rock-salt barium sulfide [Fm3̄m], -1% uniaxial strain along [110]; PET-OMAD-S (machine-learned potential); volume 31.8 Å³/atom; vs measured: unstrained BaS (Fm-3m): volume = 32.58 Å³/atom (diffraction)
VC (vanadium carbide) [P6̄m2], -2% biaxial strain in the (0001) plane; WC; volume 8.9 Å³/atom; vs measured: unstrained VC (Fm-3m): volume = 9.14 Å³/atom (diffraction)
gallium indium oxide (GaInO₃) [Cm]; MACE-MPA-0 (machine-learned potential); volume 12.7 Å³/atom; vs measured: GaInO3 (P63/mmc): volume = 11.42 Å³/atom (diffraction)
Ti-W-Al compound Ti₂WAl₅ [Pmm2]; PET-OMAD-S (machine-learned potential); volume 15.3 Å³/atom
paraelectric LiNbO3 [R-3c], -1.5% biaxial strain in the (0001) plane; PBEsol; volume 10.4 Å³/atom; vs measured: unstrained LiNbO3 (R-3c): volume = 10.29 Å³/atom (diffraction)
Mg₃S₂Se [Cm]; vdW-DF2; volume 25.5 Å³/atom
R8 germanium, +3% biaxial strain in the (0001) plane; PBE; volume 22.6 Å³/atom; vs measured: unstrained Ge (Fd-3m): volume = 22.64 Å³/atom (298 K, diffraction)
HfSi₂N₄ [I4̄2d]; SevenNet-0 (machine-learned potential); volume 10.6 Å³/atom
Li2CuO2 [C2/c], -0.5% uniaxial strain along [100]; PBEsol; volume 10.2 Å³/atom; vs measured: unstrained Li2CuO2 (Immm): volume = 9.80 Å³/atom (diffraction)
lithium yttrium gold phosphide (LiYAuP₂) [Pmmm]; PET-OMAD-S (machine-learned potential); volume 16.6 Å³/atom
cubic lead titanate; PET-OMAD-S+D3(BJ) (machine-learned potential); volume 11.8 Å³/atom; vs measured: PbTiO3 (P4mm): volume = 12.67 Å³/atom (158 K, diffraction)
ordered GaAs₀.₅Sb₀.₅ [P3m1]; PBEsol; volume 25.6 Å³/atom
ordered Ba₀.₅Ca₀.₅F₂ [P4/mmm], +3% biaxial strain in the (001) plane; PBE; volume 17.9 Å³/atom
Fe-Co-Pt-Ni compound FeCoPtNi [Pmmm]; PBE; volume 12.4 Å³/atom
titanium niobium germanide (Ti₂NbGe₆) [C222], -3% biaxial strain in the (010) plane; PBE; volume 15.5 Å³/atom
titanium niobium nitride (TiNbN₂) [R3̄m]; PW91; volume 10.3 Å³/atom